First-principles data

HSE run on WTiN (P2/m, No. 10), fixed WMoN cell finished: mean density of states in a window of roughly ±0.2 eV centred on E_F = 0.441 states/eV per atom
HSE run on Sr4Au4As3P (Imm2, No. 44), -1% biaxial strain parallel to (001) finished: cell parameter a = 6.099 angstrom, lattice parameter b = 12.90 angstrom, unit cell dimension c = 7.879 angstrom, ρ_calc = 7.467 g/cm3, mean distance to the closest neighbouring atom = 2.682 angstrom, shortest bond length from As to its first coordination sphere = 2.495 angstrom
r²SCAN run on Hg3S2Te (P6_3mc, No. 186) finished: calculated band-gap energy = 0.00 eV
B3PW91 run on Cd5HgS4Se2 (P3m1, No. 156) finished: calculated lowest direct bandgap = 1.706 eV
r²SCAN run on Sr2CaSnTeSe3 (Pm, No. 6) finished: ρ_calc = 4.740 g/cm3, mean distance to the closest neighbouring atom = 3.055 angstrom, cell parameter a = 7.652 angstrom, lattice parameter b = 4.409 angstrom, unit cell dimension c = 7.696 angstrom, ∠(a, c) of the conventional cell = 109.5 deg
SG4 run on NaGeH3 (P21/m) finished: volume = 13.1 Å3/atom
GGA-PBEsol run on Ra4Sr2Se5S (C2/m) finished: average distance d_avg from S to the 6 nearest atoms = 3.230 angstrom, average distance d_avg from Se to the 6 nearest atoms = 3.282 angstrom
AM05 run on MgMoN2 (P6_3/mmc, No. 194), external pressure of 12 GPa finished: volume = 9.3 Å3/atom; vs observed: MgMoN2 (P63/mmc) at ambient pressure: volume = 9.68 Å³/atom (298 K, diffraction)